PBEsol predicts that an anticotunnite disodium sulfide(001) slab (16.6 Å thick film) has a mean distance to the nearest neighbour of 2.728 Å, a distance between the film's outermost nuclei of 15.01 Å and a shortest distance between two atoms of 2.642 Å.

PBEsol predicts that an aluminium arsenide(110) slab (6.1 Å thick film) has an electron affinity of 5.06 eV. In experiments on AlAs (zincblende, F-43m), the electron affinity is 3.5 eV (298 K).

PBEsol predicts that rhombohedral BiAlO3 (R3c) has a lattice constant a of 5.362 Å and a lattice constant c of 13.25 Å. In the lab, BiAlO3 (R3c) shows a = 5.375, c = 13.393 Å (trigonal).

HSE06@PBE gives a two-dimensional crystal of ordered InTe0.25S0.25Se0.5 (Cm) (layer count 2) (remark: doubtful) an ionization energy of 6.13 eV.

HSE06@PBE predicts that a (0001)-oriented film of aluminium oxide (≈11 Å thick, Al → In substitution at the outermost Al sites) has an ionization energy of 5.86 eV.

r2SCAN+rVV10 predicts that a two-dimensional crystal of arsenic(III) selenide (R-3m) (thickness 1 layer) has a theoretical band gap of 0.96 eV. Measurements on bulk As2Se3 (amorphous) find an optical gap of 1.77 eV.

PBE gives a MnP-type palladium monosilicide(001) slab (15.2 Å thick film) a density of states within about 0.2 eV of the Fermi level of 0.371 states/eV per atom.

optB88-vdW predicts that Ga substituting for Si (5-fold site) in CaIrSi3 (I4mm) (1 in 15) has a density of states within about 0.4 eV of the Fermi level of 0.368 states/eV per atom.

PET-MAD-S 1.6 (machine-learned potential) gives Ga2SbP (P-4m2) an elastic Debye temperature of 312.8 K.

HSE06 gives tetragonal barium dioxide a theoretical widest gap near the Fermi level of 3.926 eV and a theoretical gap between filled and empty levels of 3.926 eV.

PBE predicts that a rock-salt lithium iodide(110) slab (4.3 Å thick film) has an ionization energy of 6.11 eV. Experimentally, LiI (Fm-3m) has an ionisation energy of 7.3 eV (photoemission threshold).

r2SCAN+rVV10 gives a two-dimensional crystal of Hf3Se5Te (R3) (layer count 2) a hole mass (harmonic mean over directions) of 0.185 m_e.

r2SCAN+D3(BJ) gives orthorhombic tungsten telluride a lattice constant a of 3.502 Å, a lattice constant b of 6.273 Å, a lattice constant c of 14.24 Å, a density of 9.323 g/cm³, a mean distance to the nearest neighbour of 2.743 Å and a mean spacing of the layers of 7.119 Å. Experiment gives it a = 3.477, b = 6.249, c = 14.018 Å (single crystal, 113 K, single-crystal X-ray diffraction, on the paper's own axes) and a density of 9.43 g/cm³.

PBE+D3(BJ) gives a sheet of SbBiSeTe2 (R3m) (2 layers) a cleavage energy of 0.45 J/m2.

PBE predicts that a face-centered cubic cobalt metal(111) slab (6.1 Å thick film) has a mean distance to the nearest neighbour of 2.469 Å, a distance between the film's outermost nuclei of 4.010 Å and a shortest distance between two atoms of 2.469 Å.

PBEsol predicts that silicon replacing phosphorus (Si(P)) in chalcopyrite NaPN2 (I-42d) (on 1 of 8 sublattice sites) has a net spin moment of the cell of 0.993 μB and a largest spin moment on one atom of 0.084 μB.